Computed values

crystal, symmetry, system, experiment, method, remark, result
CsKHCl, No. 99, "under uniaxial strain of +2.4% in the [001] direction, other dimensions fixed", -, GW (G0W0@PBE), -, computed smallest direct gap 5.605 eV
Ga5P4As, No. 44, lattice fixed to that of Al5P4As, -, DFT (PBE), -, average nearest-neighbor distance 2.391 angstrom; mean bond length between the Ga site and its 4 nearest neighbours 2.404 angstrom
Al3P2As, No. 156, +0.75% (10-10) biaxial strain, -, PET-MAD-S 1.6 (machine-learned potential), -, softest optical mode frequency at q = 0 (negative if unstable) 80.07 1/cm
Sr2ScNbO6, No. 87, uniaxial [100] strain of -1.5%, -, WC, doubtful: the result may have an error that comes from the set-up or the analysis, electron band mass 0.79 m_e
GaP, R-3m, +1.2% biaxial strain in the (0001) plane, -, DFT (PBEsol), -, softest optical mode frequency at q = 0 (negative if unstable) 69.33 1/cm
ZnCdGaAl3O8, R3m, -, -, MACE-MPA-0 (machine-learned potential), -, volume 10.5 Å3/atom
Lu, No. 194, uniaxial [0001] strain of -0.75%, -, DFT (PBE), -, softest optical mode frequency at q = 0 (negative if unstable) 70.25 1/cm
rock-salt YAs, Fm-3m, -, -, DFT (PBE), -, N(E) within ~0.2 eV of E_F 0.112 states/eV per atom; Voigt–Reuss–Hill shear modulus 51.31 GPa; polycrystalline Young's modulus (Hill) 125.8 GPa; single-crystal elastic constant C11 180.0 GPa; single-crystal elastic constant C12 24.98 GPa; single-crystal elastic constant C44 38.69 GPa
ZnTe, -, -, highest zone-centre phonon = 176.8 cm⁻¹ (inelastic neutron scattering at room temperature), DFT (PBE), without LO-TO splitting, highest-frequency Γ mode without LO–TO splitting 168 1/cm
Ge2Y2Te5, No. 164, -, -, HSE06@PBE, -, computed smallest direct gap 1.347 eV
TiMoN2, No. 194, -, -, SevenNet-l3i5 (machine-learned potential), without LO-TO splitting, highest-frequency Γ mode without LO–TO splitting 558 1/cm
TiVSi4, No. 13, uniaxial [100] strain of -1%, -, r2SCAN meta-GGA, -, "N(E) within ~0.4 eV of E_F 0.355 states/eV per atom; elastic strain energy 1.005 meV atom⁻¹; uniaxial stress (+ tensile, − compressive) -2.498 GPa"
NaCoZr2Cl11, No. 12, -, -, DFT (PBEsol), -, computed band gap 0.00 eV
SnSe, -, 2D form, -, GLLB-SC, doubtful, electron band mass 0.13 m_e
Mg2SnGeO6, No. 146, -, -, revPBE, -, computed band gap 3.07 eV
CdCoO2, No. 65, -, -, DFT (PBE), -, volume 11.8 Å3/atom
BaPbZrHfO6, No. 82, -, -, r2SCAN meta-GGA, doubtful, electron band mass 0.47 m_e
InAl3NAs3, Cm, "+3% biaxial strain in the (001) plane, other dimensions held", -, DFT (PBEsol), -, computed smallest direct gap 0.401 eV
WMoO6, No. 123, -, -, DFT-LDA, doubtful: it includes the strain energy of another functional's geometry, E_form -2.34 eV/atom
Ba2FeSnO6, No. 123, -, -, DFT (PBE), -, computed band gap 0.00 eV
CuAu-ordered InGaSb2, -, applied [110]–[001] shear of +3.6%, -, DFT (PBE), without LO-TO splitting, highest-frequency Γ mode without LO–TO splitting 196 1/cm
HfZrCl8, P2, -, -, DFT-LDA, doubtful: it includes the strain energy of another functional's geometry, E_form -2.02 eV/atom
InB3N4, No. 44, pressure: 3 GPa, -, rev-vdW-DF2, -, N(E) within ~0.2 eV of E_F 0.062 states/eV per atom
HfTi3O8, No. 10, +2.4% (001) biaxial strain, -, DFT (PBE), -, volume 11.4 Å3/atom